Calculated properties

wurtzite GaAs, (10-10) face, 6.9 Å film | DFT-PBEsol | surface energy per unit area: 0.57 J/m2; vs expt.: GaAs (zinc-blende, F-43m): surface energy 0.86 J/m² ((110) face)
tetragonal HfTiO4 [I-4m2, tetragonal] | GW (G₀W₀@PBE) | calculated energy band gap: 3.83 eV; vs expt.: HfTiO4 (orthorhombic, Pbcn): optical gap 3.42 eV (film, annealed, indirect allowed transition, XPS Hf:Ti 0.38:0.62, optical absorption)
CoAl [R-3m] | DFT-PBEsol | electronic DOS in a window of about ±0.2 eV centered on the Fermi energy: 0.921 states/eV per atom | avg. Fermi velocity vF: 3.368 10⁵ m/s | spin polarization near the Fermi level: -28.74 % | largest on-site spin moment: 0.657 μ_B
tetragonal Fe6PtAu [P4/mmm, tetragonal], neutral Fe vacancy defect (Vac_Fe) (next to 8 Fe and 4 Pt), 32-atom cell | DFT-PBEsol | average outward relaxation of the first-neighbor shell around the defect: -0.032 Å | maximum atomic displacement in the host lattice: 0.034 Å
hexagonal SbVS4 [P-6m2, hexagonal], substitutional Ge impurity at the Sb site (Ge_Sb), 1 in 4 | PBE+D3(BJ) | electronic DOS in a window of about ±0.4 eV centered on the Fermi energy: 0.538 states/eV per atom | spin polarization near the Fermi level: -13.11 % | largest on-site spin moment: 0.532 μ_B
trigonal TiPtS4 [P-3m1, trigonal], substitutional In impurity at the Ti site (In_Ti), 1 in 4 | PBE+D3(BJ) | cell parameter a: 3.539 Å | c: 10.13 Å | mean dopant-site bond length (CN = 6): 2.585 Å | relative change in volume per atom: 0.637 %
BN [P-6m2], sheet, 3 layers | DFT (LDA) | VBM depth below vacuum: 6.04 eV
Sr2MgWO6 [I4/m], (100) surface, 8.3 Å film | DFT (LDA) | conduction band minimum below the vacuum level: 3.69 eV
tetragonal GaAlN2 [P-4m2, tetragonal] | PBE0@PBE | calculated lowest direct bandgap: 4.741 eV
orthorhombic RePtS2Te2 [Imm2, orthorhombic], (110) face, 15.3 Å film | DFT-PBEsol | electronic DOS in a window of about ±0.2 eV centered on the Fermi energy: 0.411 states/eV per atom
L21 Ru2FeSn, (110) face, 4.3 Å film | DFT-PBEsol | vacuum work function: 4.67 eV
rhombohedral Ir6Pt [R-3m, rhombohedral] | PET-MAD-S 1.6 (machine-learned potential) | formation energy: 0.02 eV atom⁻¹
monoclinic TiGeSi [C2/c, monoclinic], (001) face, 8.7 Å film | DFT-PBE | average nearest-neighbor distance: 2.537 Å | separation of the film's two opposite outermost atomic planes: 6.953 Å | shortest interatomic distance: 2.445 Å
trigonal Mg3Zn3TeSe5 [P31m, trigonal] | PET-OMat-S+D3(BJ) (machine-learned potential) | volume: 25.2 Å^3/atom
orthorhombic SiS2 | PBE+D3(BJ) | volume: 23.8 Å^3/atom; vs expt.: volume 24.96 Å³/atom (diffraction)
orthorhombic SrAg2 [Imma, orthorhombic], (110) face, 10.3 Å film | DFT-PBE | vacuum work function: 3.16 eV
orthorhombic RuSbAs [Pmn21, orthorhombic], substitutional P impurity at the As site (P_As), under -1% of biaxial strain in the (010) plane (on the ordered crystal's own axes), 1 in 8 | DFT-PBE | substitution energy: -0.22 eV
orthorhombic tridymite (SiO2) [C2221, orthorhombic], (110) face, 13.2 Å film | revPBE | calculated energy band gap: 1.69 eV; vs expt.: bulk SiO2 (quartz, P3121): band gap 9.3 eV (single crystal, 298 K, indirect)
monoclinic Al3P2As [Cm, monoclinic] | PET-MAD-S 1.6+D3(BJ) (machine-learned potential) | volume: 21.0 Å^3/atom
cubic GeSi5N8 [F-43m, cubic], neutral Ge antisite on the Si site (Ge_Si) (6-fold site), 28-atom cell, from the pure elements | DFT-PBE (remark: doubtful: it includes the strain energy of another functional's geometry) | E_f: 2.97 eV
rhombohedral Zr2N2ClBr [R3m, rhombohedral], free-standing 2D crystal, 2 layers | DFT (LDA) (remark: doubtful) | conduction band minimum below the vacuum level: 4.59 eV
hexagonal close-packed Y, (11-20) face, 9.0 Å film | DFT-PBE (remark: doubtful: it includes the strain energy of another functional's geometry) | surface energy per unit area: 1.01 J/m2
PtCoO2 [R-3m], Fe substituting for Co, 1 in 7 | DFT-PBEsol | electronic DOS in a window of about ±0.4 eV centered on the Fermi energy: 0.354 states/eV per atom | spin polarization near the Fermi level: -30.89 % | net magnetic moment of the simulation cell (spin only): 0.645 μ_B | largest on-site spin moment: 0.753 μ_B
trigonal AlSb [P3m1, trigonal], neutral Al vacancy defect (Vac_Al), under -0.75% of biaxial strain in the (0001) plane, 36-atom cell | HSEsol (remark: doubtful: the step to a band edge, which was taken from another method's bands, may not hold here) | calculated maximum bandgap in the neighbourhood of the Fermi energy: 0.996 eV | calculated electronic gap between occupied and empty levels: 0.000 eV; vs expt.: undoped AlSb (zincblende, F-43m): band gap 1.62 eV
monoclinic W2S3Se [P2/m, monoclinic], free-standing 2D crystal, 1 layer | PBE+D3(BJ) (remark: doubtful) | VBM depth below vacuum: 5.30 eV
trigonal Pt2Al3 [P-3m1, trigonal], (10-10) face, 3.7 Å film | PET-OMat-S (machine-learned potential) | surface energy per unit area: 1.80 J/m2
triclinic Pt5Au3Ag2 [P1, triclinic] | DFT-PBEsol | calculated energy band gap: 0.00 eV
trigonal VSSe [P3m1, trigonal], free-standing 2D crystal, 1 layer | PBE+D3(BJ) (remark: doubtful) | electronic DOS in a window of about ±0.2 eV centered on the Fermi energy: 0.887 states/eV per atom
trigonal Pd2AgSn2 [P3m1, trigonal] | rSCAN | electronic DOS in a window of about ±0.4 eV centered on the Fermi energy: 0.288 states/eV per atom
Co2Ni3Cu2 [R3m] | EAM (force field) | Hill-averaged shear modulus GH: 70.57 GPa | Hill-averaged Young's modulus: 183.8 GPa | elastic constant C11: 279.1 GPa | elastic constant C12: 109.4 GPa | elastic constant C13: 83.01 GPa | elastic constant C33: 286.4 GPa
PdRu [C2/m] | DFT-PBEsol | formation energy: 0.22 eV atom⁻¹
orthorhombic HfZr2Ti3NiAl2 [Amm2, orthorhombic] | DFT-PBEsol | calculated energy band gap: 0.00 eV